formula  space group  case  method  remark  result  measured
KRbCrF6  F-43m  -  LAK  -  net spin moment 0.22 μ_B/atom  -
HfZrSi2  -  (010) film, about 11 Å thick (on the ordered crystal's own axes), with Ti for the outermost Zr  DFT-PBE  -  net spin moment 0.14 μ_B/atom  -
rutile TiO2  -  neutral O vacancy defect (VO), periodic cell with 48 atoms  DFT-PBE  -  mean radial displacement of the defect's first coordination shell (positive outward) 0.315 Å; largest atomic shift in the host crystal 0.345 Å  -
NiFe  R-3m  (10-11) surface, 8.5 Å film  DFT-PBEsol  -  work function φ 4.75 eV  -
monoclinic CoNi3HfZrSi4  P2  -  DFT-PBE  -  D(E) averaged from about 0.4 eV below to about 0.4 eV above E_F 0.550 states/eV per atom; near-E_F spin polarization 0.10 %; highest spin magnetic moment among all atomic sites 0.631 μB  -
MgNi4S8  R-3m  Zn substituting for Ni (site 2 of 2), 1 in 8  SevenNet-l3i5 (machine-learned potential)  -  substitution energy E_sub -0.51 eV  -
Hf4AuZn  C2/m  -  PET-OMat-S (machine-learned potential)  -  volume 20.2 Å3/atom  -
marcasite-type FeP2  Pnnm  (0 1 0) surface plane, 8.4 Å thick  DFT-PBEsol  doubtful  calculated E_g 0.00 eV  bulk FeP2 (Pnnm): band gap = 0.37 eV